Computed values

r2SCAN+rVV10 gives C₁₂H₉BrCl₃NO (P1̄) a NN C–Br separation of 1.90 Å.

DFT (r2SCAN) gives Co5 Fe11 (P4/mmm) an average Bader charge of Fe of 0.12 e and an average Bader charge of Co of -0.26 e.

r2SCAN+rVV10 gives Ge1 Se3 Tl1 Y1 (P2₁/m) a calculated Eg^dir (with SOC) of 1.33 eV.

DFT (r2SCAN) predicts that Mg14NiGa (Amm2) has an ε2^inter(3 eV) of 4.4 and an ε2^inter(5 eV) of 0.99.

r2SCAN+rVV10 shifted to the HSE06 gap gives Ca1 Cd1 Cl6 Mg1 (P3̄1c) an energy at which direct absorption first reaches 1 per micrometre of 5.88 eV, a calculated E_onset − Eg of 0.07 eV, an energy at which direct absorption first reaches 10 per micrometre of 6.26 eV, a direct-transition absorption coefficient α(589 nm) of 0.00 per μm and an ideal solar cell efficiency for a 0.5 μm thick absorber with direct absorption only of 0.0 %.

DFT (r2SCAN) predicts that Ga1 Ir2 Sr2 Zn1 (Ibam) has a small-sphere absorption in water over the 400–700 nm range of 15 μm²/μm³ and a small-sphere absorption in water over the 700–1350 nm range of 5.3 μm²/μm³.

r2SCAN+U predicts that O12 Rb2 U3 W1 (C2/m) has an average Bader charge of Rb of 0.93 e, an average Bader charge of U of 2.95 e, an average Bader charge of W of 3.27 e and an average Bader charge of O of -1.17 e.

DFT (r2SCAN) predicts that Hf1 Zn1 (Cmcm) has a density of states at the Fermi energy including spin-orbit interaction of 0.77 per eV per atom and a spin-orbit-corrected cohesive energy E_coh of 3.97 eV/atom.

DFT (r2SCAN) gives Zr2Zn2C (R-3m) a hyperbolic window width of 0.00 eV and an average imaginary part of the interband relative permittivity (800–2500 nm) of 34.

r2SCAN+U gives Cr1 In2 O6 V1 (R3) a NN Cr–O separation of 1.99 Å, a NN V–O separation of 2.00 Å and a NN In–O separation of 2.11 Å.

DFT (r2SCAN) gives Cr1 O4 Sr1 (Cmcm) a volume per atom of 15.5 A^3/atom. In the lab, Cr1 O4 Sr1 (P21/c) shows a volume of 14.26 Å³/atom (diffraction).

r2SCAN+rVV10 predicts that La3 Np1 Rb3 Se8 (R3̄m) has a rubidium 4p occupation number per atom of 6.0, a DOS-weighted average of E − E_VBM over occupied Rb 4p states of -10.28 eV, a lanthanum 5d occupation number per atom of 1.7, a lanthanum 4f occupation number per atom of 0.2, a DOS-weighted average of E − E_VBM over occupied La 4f states of -0.86 eV and a neptunium 6d occupation number per atom of 2.3.